With AM05, we obtain for diamond-cubic germanium a volume of 23 Å³/atom. Experiment gives it a volume of 22.64 Å³/atom (298 K, diffraction). Calculations on CdCl2 in R-3m (+4.5% biaxial strain in the (0001) plane) with PBE+D3(BJ) yield an energy relative to the unstrained cell of 17.66 meV/atom and a mean in-plane stress, positive in tension of 2.577 GPa. Calculations on Pb2ZrSnO6 in P4/mmm with DFT (PBEsol) yield a density of 8.672 g/cm³, a mean distance to the nearest neighbour of 2.207 Å, a lattice constant a of 4.115 Å, a lattice constant c of 8.145 Å and a mean distance from the Zr site to its 6 nearest neighbours of 2.059 Å. Calculations on InAl5P6 in Cm with rSCAN (remark: doubtful) yield an electron effective mass of 0.35 m_e. With DFT (PBE), we obtain for Ru4Ge3C in R3 (+1% uniaxial strain along [0001]) a lowest optical phonon at the zone centre (negative if imaginary) of 116.6 cm⁻¹. With PET-OMat-S (machine-learned potential), we obtain for SnPdCu$_{2}$ in No. 225 (remark: without LO-TO splitting) a highest zone-center phonon of 181 cm-1. Calculations on MoW$_{3}$Se$_{8}$ in No. 25 (-1.5% uniaxial strain parallel to [010]) with optB88-vdW yield a calculated smallest direct gap of 1.058 eV. With DFT-LDA, we obtain for GeSi$_{7}$ in No. 6 a calculated smallest direct gap of 0.312 eV. Calculations on Ga$_{4}$P$_{2}$AsSb in No. 111 (at the lattice parameters of In$_{4}$P$_{2}$AsSb) with HSE06 hybrid DFT yield a calculated band gap of 0.0 eV. With DFT (PBEsol), we obtain for orthorhombic tridymite (silicon(IV) oxide) in No. 20 (-1.5% uniaxial strain parallel to [010]) (remark: doubtful) a hole mass (harmonic mean over directions) of 2.232 m_e. Calculations on B2NP in R3m (-1% biaxial strain in the (0001) plane) with GFN1-xTB (tight binding) yield a volume of 9 Å³/atom. Calculations on WNbS$_{2}$Te$_{2}$ in No. 187 (+3.6% shear, axes [11$\bar{2}$0] and [1$\bar{1}$00]) with PBE+D3(BJ) yield a density of states within about 0.2 eV of the Fermi level of 0.631 states/eV per atom, an energy relative to the unstrained cell of 3.410 meV/atom and a shear stress of 1.690 GPa. With revPBE, we obtain for PbSrTi2O6 in P4mm (remark: doubtful) an electron effective mass of 0.66 m_e. With r2SCAN meta-GGA, we obtain for MoSi2-type Al$_{2}$Os a calculated band gap of 0.5 eV. With MACE-MPA-0 (machine-learned potential), we obtain for TaCoCr in P3m1 a shear modulus (Hill average) of 58.70 GPa, a Young's modulus (Hill average) of 159.7 GPa, an elastic constant C11 of 281.2 GPa, an elastic constant C12 of 162.8 GPa, an elastic constant C13 of 126.3 GPa and an elastic constant C33 of 314.9 GPa. With PBE+D3(BJ), we obtain for W3MoS8 in Imm2 (-2% biaxial strain in the (010) plane) a calculated smallest direct gap of 1.391 eV. As measured, Mo0.25W0.75S2 (alloy, P63/mmc) has an optical gap of 1.9 eV (1 layer, reflectance contrast at room temperature).